DFT results

* tritantalum pentanitride (space group Imm2): PBE calculated Eg 1.47 eV
* SnSi4Ge5 (space group Cm), -2% uniaxial strain along [001]: HSE06@PBE calculated Eg 0.81 eV
* ScGaSb2 (space group P3m1): HSE06 calculated Eg 0.87 eV
* ZnSiN2 (space group P3m1), at 3 GPa: LDA calculated Eg 1.21 eV
* Ni6GeSi (space group P4/mmm), -1% uniaxial strain parallel to [001]: PBE calculated Eg 0.00 eV
* HfSiO4 (space group C2/m): HSEsol calculated Eg 6.52 eV; vs experiment: HfSiO4 (amorphous): band gap 6.0 eV
* V2NbMoO8 (space group Cmmm), +1% biaxial strain in the (100) plane: PBE calculated Eg 0.00 eV
* CsCdClI2 (space group Pmmm): HSE06@PBE calculated Eg 2.53 eV
* Na3ScF2I4 (space group I4/mmm): HSE03 calculated Eg 3.62 eV
* AlBN2 (space group Amm2): HSE06@PBE calculated Eg 3.54 eV
* Al3Sn (space group P63/mmc), using the Ti3Sn cell parameters: rSCAN calculated Eg 0.00 eV
* MgTaO3 (space group Pm-3m): WC calculated Eg 0.00 eV
* NbCoPb (space group F-43m), (110)-plane biaxial strain: +3%: PBEsol calculated Eg 0.78 eV
* ZrSnS4, two-dimensional (2D) nanosheet, +1.6% in-plane uniaxial strain perpendicular to the shortest lattice vector: HSE06@PBE calculated Eg 1.14 eV
* rhombohedral LaGaO3 (space group R-3c), started as R-3c: HSE06 calculated Eg 5.12 eV; vs experiment: LaGaO3 (Pnma): band gap 4.4 eV
* α-elemental tin (space group Fd-3m), at 6 GPa: optB88-vdW calculated Eg 0.00 eV; vs experiment: Sn (α, Fd-3m) at ambient pressure: band gap 0.0 eV (0 K)
* magnesium germanium nitride (space group P3m1), (0001)-plane biaxial strain: +0.8%: PBE calculated Eg 0.17 eV; vs experiment: MgGeN2 (Pna21): band gap 4.28 eV (film, optical transmittance)
* Zn2As2O7 (space group C2/m), +2% uniaxial strain along [010]: PBE+D3 calculated Eg 2.21 eV
* Pb2ZrSnO6 (space group Cm): mBJ calculated Eg 3.49 eV
* HfTi3O8 (space group Cm), (010) biaxial strain, ε∥ = +2.4%, ε⊥ = 0: PBE calculated Eg 2.85 eV
* kappa-Co3AlC (space group Pm-3m), on the lattice of Co3ZnC: PBE calculated Eg 0.00 eV
* β-GaS (space group P63/mmc), started as P63/mmc: r²SCAN calculated Eg 1.84 eV; vs experiment: band gap 2.58 eV (2H beta layered hexagonal, 300 K, optical absorption)
* tetragonal zinc difluoride, at 2.5 GPa: GLLB-SC calculated Eg 6.69 eV; vs experiment: ZnF2 (P42/mnm) at ambient pressure: band gap 7.0 eV
* HfTi3Si8 (space group C222), (001)-plane biaxial strain: +1%: LDA calculated Eg 0.00 eV
* Y2PICl2 (space group Pmmm), using the Y2PBrCl2 cell parameters: PBEsol calculated Eg 0.00 eV
* Ag2GaAlS4 (space group Fmm2): optB88-vdW calculated Eg 1.02 eV
* Cd2AsF (space group R-3m), at 10 GPa: PBE calculated Eg 0.00 eV
* NiCu8Al3 (space group I-4m2), using the NiCu8Sn3 cell parameters: PBE calculated Eg 0.00 eV
* lead metastannate (space group Pm-3m), using the PbTiO3 cell parameters: GW (G₀W₀@PBE) calculated Eg 3.98 eV; vs experiment: unstrained PbSnO3 (Fd-3m): band gap 2.8 eV (powder, UV-vis diffuse reflectance)
* spinel cadmium thiochromite (space group Fd-3m), (001)-plane biaxial strain: +0.5%: PBE calculated Eg 0.52 eV; vs experiment: unstrained CdCr2S4 (spinel, Fd-3m): optical gap 1.57 eV (absorption edge)
* Pb7Bi4Se13 (space group C2/m), -0.5% uniaxial strain parallel to [100]: r²SCAN+rVV10 calculated Eg 0.70 eV; vs experiment: unstrained Pb7Bi4Se13 (C2/m): optical gap 0.23 eV (at an unstated temperature, by diffuse reflectance)
* Ti2RuAl3 (space group I-4m2), (001)-plane biaxial strain: +1.2%: PBEsol calculated Eg 0.00 eV